First-principles data

According to DFT-PBEsol, Cd3GeN (space group Pm-3m, No. 221) has an E_form of 0.51 eV per atom.
At the BEEF-vdW level, Ir3MoTi4 (space group P4/mmm, No. 123) shows an E_form of -0.70 eV per atom.
At the BLYP+D3 level, CdGa4SSb4 (space group R3m, No. 160) (remark: doubtful: it includes the strain energy of another functional's geometry) shows an E_form of -0.36 eV per atom.
According to DFT (LDA), ordered Ta0.5Nb0.5Ru2Pt (space group I4/mmm, No. 139) (remark: doubtful: it includes the strain energy of another functional's geometry) has an E_form of -0.43 eV per atom.
According to optB86b-vdW, Zr3PtAl3Si2 (space group P-62m) has an E_form of -0.81 eV per atom.
At the vdW-DF3-opt2 level, BSe (space group P6_3/mmc, No. 194) (remark: doubtful: it includes the strain energy of another functional's geometry) shows an E_form of 0.98 eV per atom.
According to r2SCAN+SOC, Ag2CuVTe4 (space group P-42m) has an E_form of -0.24 eV per atom.
According to r2SCAN+rVV10, Ba2Cd2Cu2S5 (space group C2/m, No. 12) has an E_form of -1.31 eV per atom.
In the lab, Ag3S3Sb (R3c) shows a formation enthalpy of -141 kJ/mol, or -0.209 eV per atom (at 298 K, by electromotive force measurements). At the DFT-r2SCAN level, pyrargyrite (Ag3S3Sb) shows an E_form of -0.23 eV per atom.
At the DFT (LDA) level, ordered Cd0.25Hg0.25Zn0.5Se0.75Te0.25 (space group P1, No. 1) shows an E_form of -0.47 eV per atom.
According to vdW-DF-cx, Ti3Ru2Ga (space group P4/mmm) has an E_form of -0.63 eV per atom.
According to rev-vdW-DF2, SnZnZr4 (space group I422, No. 97) (remark: doubtful: it includes the strain energy of another functional's geometry) has an E_form of -0.32 eV per atom.